Simulation summary

## BaCa$_{2}$Bi$_{2}$ (space group P$\bar{3}$m1)
HSE06 with spin-orbit coupling results
band gap with spin-orbit coupling in HSE06: 1.18 eV
spin splitting at the valence edge in HSE06: 0.000 meV
Rashba coefficient of the valence edge in HSE06: 0.00 eV Å
spin splitting at the conduction edge in HSE06: 0.000 meV
Rashba coefficient of the conduction edge in HSE06: 0.00 eV Å
valley splitting of the valence edge in HSE06: 0.000 meV

## HgInTe$_{2}$Br (space group Pmn2$_{1}$)
HSE06 with spin-orbit coupling results
band gap with spin-orbit coupling in HSE06: 1.30 eV
spin splitting at the valence edge in HSE06: 84 meV
Rashba coefficient of the valence edge in HSE06: 1.46 eV Å
share of the valence edge's spins on one axis in HSE06: 100 %
overall share of the valence edge's spins on one axis in HSE06: 100 %
spin splitting at the conduction edge in HSE06: 20 meV

## AgHg$_{2}$Te$_{2}$I (space group Cm)
HSE06 with spin-orbit coupling results
band gap with spin-orbit coupling in HSE06: 0.41 eV
split-off energy of the valence edge in HSE06: 0.767 eV
spin splitting at the valence edge in HSE06: 12 meV
Rashba coefficient of the valence edge in HSE06: 0.90 eV Å
share of Rashba's pattern in the valence edge's spins in HSE06: 57 %
share of the valence edge's spins on one axis in HSE06: 97 %

## tetragonal zircon BiVO$_{4}$
HSE06 with spin-orbit coupling results
band gap with spin-orbit coupling in HSE06: 3.47 eV
spin splitting at the valence edge in HSE06: 0.000 meV
Rashba coefficient of the valence edge in HSE06: 0.00 eV Å
spin splitting at the conduction edge in HSE06: 0.000 meV
Rashba coefficient of the conduction edge in HSE06: 0.00 eV Å
valley splitting of the valence edge in HSE06: 0.000 meV

## TlSbP$_{2}$Se$_{6}$ (space group P2$_{1}$)
HSE06 with spin-orbit coupling results
band gap with spin-orbit coupling in HSE06: 1.93 eV
spin splitting at the valence edge in HSE06: 28 meV
Rashba coefficient of the valence edge in HSE06: 0.22 eV Å
share of the valence edge's spins on one axis in HSE06: 97 %
overall share of the valence edge's spins on one axis in HSE06: 97 %
spin splitting at the conduction edge in HSE06: 158 meV
lab value: band gap 1.68 eV (powder, diffuse reflectance)

## TlBiP2S6 (space group P21)
HSE06 with spin-orbit coupling results
band gap with spin-orbit coupling in HSE06: 1.69 eV
spin splitting at the valence edge in HSE06: 1 meV
Rashba coefficient of the valence edge in HSE06: 0.07 eV Å
share of the valence edge's spins on one axis in HSE06: 97 %
overall share of the valence edge's spins on one axis in HSE06: 97 %
spin splitting at the conduction edge in HSE06: 268 meV
lab value: optical gap 1.81 eV (at 298 K, by diffuse reflectance)

## SrCaZnBiAs (space group Cmc2$_{1}$)
HSE06 with spin-orbit coupling results
band gap with spin-orbit coupling in HSE06: 0.26 eV
spin splitting at the valence edge in HSE06: 228 meV
Rashba coefficient of the valence edge in HSE06: 2.18 eV Å
share of the valence edge's spins on one axis in HSE06: 100 %
overall share of the valence edge's spins on one axis in HSE06: 100 %
spin splitting at the conduction edge in HSE06: 74 meV

## YHTe (space group P$\bar{6}$m2)
HSE06 with spin-orbit coupling results
band gap with spin-orbit coupling in HSE06: 2.11 eV
spin splitting at the valence edge in HSE06: 0.000 meV
Rashba coefficient of the valence edge in HSE06: 0.00 eV Å
spin splitting at the conduction edge in HSE06: 6 meV
Rashba coefficient of the conduction edge in HSE06: 0.14 eV Å
valley splitting of the valence edge in HSE06: 0.000 meV

## Na3OCl (space group Pm-3m)
HSE06 with spin-orbit coupling results
band gap with spin-orbit coupling in HSE06: 3.62 eV
split-off energy of the valence edge in HSE06: 0.036 eV
spin splitting at the valence edge in HSE06: 0.000 meV
Rashba coefficient of the valence edge in HSE06: 0.00 eV Å
spin splitting at the conduction edge in HSE06: 0.000 meV
Rashba coefficient of the conduction edge in HSE06: 0.00 eV Å